First-principles data

Crystal; Space group; Case; Theory; Remark; Magnetic moment [Bohr magnetons per atom]; experimental value
Pt7Co; Fm-3m; -; HISS; doubtful; 0.67; -
GdCuSi; P4/nmm; -; r2SCAN; -; 2.44; GdCuSi (AlB2 type, P6/mmm): saturation moment per atom = 2.3 μB
PuCo3; R-3m; biaxially strained by +0.5% in the (0001) plane; r2SCAN; -; 1.93; -
Cr3PtAu4; P2/m; uniaxial strain ∥ [100]: +2.4%, transverse dimensions constant; HSE06; -; 0.00; -
MnNiZn6; I4/mmm; -; LDA; -; 0.00; -
TaCo2; Fd-3m; biaxially strained by -1.5% in the (001) plane; HISS; -; 0.94; -
V2TiS4Se2; P3m1; on the lattice of V2CrS4Se2; r²SCAN+rVV10; -; 0.22; -
L10 NiFe; -; -; HSE06; -; 1.84; NiFe (alloy, Fm-3m): saturation moment per atom = 1.64 μB (magnetic induction)
VZr3Se5Te3; P3m1; at the lattice parameters of VPt3Se5Te3; rVV10; -; 0.11; -
Ce2Se2BrCl; P-4m2; -; HSE06; -; 0.33; -
Mg2FeO4; Cmmm; spins parallel; r2SCAN; -; 0.29; -
UPS; I4/mmm; -; HSE06; -; 0.67; UPS (P4/nmm): saturation moment per atom = 0.3433 μB (single crystal, 20 K, vibrating-sample magnetometry)
Ni2CoCuIn2; P3m1; biaxially strained by -1.5% in the (0001) plane; r2SCAN; -; 0.27; -
LaCrCl2F4; I4/mmm; ↑↓↑↓ spin stacking of (001) planes; r2SCAN; -; 0.00; -
Gd2AgZn; P4/mmm; biaxially strained by -2% in the (001) plane; MS-B86bl; -; 3.78; -
Cr4AgHgSe8; F-43m; noncoplanar tetrahedral spin state; HISS; -; 0.00; -
CrNiSi; Pnma; uudd state; r2SCAN; -; 0.00; -
Mo3Fe2; P4/mmm; -; PBEsol; -; 0.76; -
Sc4CoCu3; P4/mmm; -; PBEsol+SOC; -; 0.05; -
Cs2IrF6; Fm-3m; biaxially strained by +1% in the (111) plane; PBEsol; -; 0.11; -
CsIrF6; R-3m; -; vdW-DF-C09; -; 0.25; -
L10 CoPt; P4/mmm; parallel spin configuration; SOGGA; -; 1.10; CoPt (P4/mmm): net moment = 1.2 μB/atom
EuGe3; P63/mmc; -; PBEsol+SOC; -; 1.67; -
MoGeO4; P-42_1m; -; PBEsol; -; 0.22; -
Fe7Ge; I4/mmm; -; PBEsol+SOC; -; 1.99; -
BaLa2MnS5; I4/mcm; FM spin arrangement; vdW-DF-C09; -; 0.56; -
GdScO3; P6_3/mmc; -; PBEsol+SOC; -; 1.39; -
MoWRh2Co4; Amm2; -; r2SCAN; -; 0.47; -
Mo2Ag3Co3; Amm2; -; r2SCAN; -; 0.60; -
SmS2; P2_1/c; -; rVV10; -; 1.72; -
LiEuBi; P6_3/mmc; at the lattice parameters of LiBaBi; r²SCAN+SOC; -; 2.33; -
Rh4Co4Hg4Al3Ga; P-43m; at a pressure of 1.5 GPa; PBEsol; -; 0.05; -